Sc6RuTeSe (P-6) by r2SCAN → volume 21.1 Å³/atom
LaSc2AlO6 (R3) by PBEsol → volume 11.4 Å³/atom
KNaZnO2 (C2/c) by r²SCAN+D4 → volume 14.8 Å³/atom [measured: KNaZnO2 (P21/c): volume = 15.13 Å³/atom (diffraction)]
Ca4Pd3Zn (Pmm2) by r²SCAN+rVV10 → volume 23.7 Å³/atom
K2MoCl4Br2 (C2/m) by r2SCAN → volume 28.8 Å³/atom
MgGa2SnN4 (Pmm2) by r2SCAN → volume 12.7 Å³/atom
Zr2Mo3WO16 (P1) by PBEsol → volume 12.9 Å³/atom
AlIn3S4 (Pm) by PET-MAD-S 1.6 (machine-learned potential) (remark: doubtful: it relaxed to a cell whose proportions differ from the given one's by over 8%) → volume 24.4 Å³/atom
V5S8 (C2/m) by PBEsol → volume 15.5 Å³/atom
Al2Si2S5O (Cm) by BEEF-vdW → volume 17.9 Å³/atom
Ga2SiTe (I-42d) by r2SCAN → volume 25.8 Å³/atom
CdZn2STe2 (C222) by HSE06 → volume 24.9 Å³/atom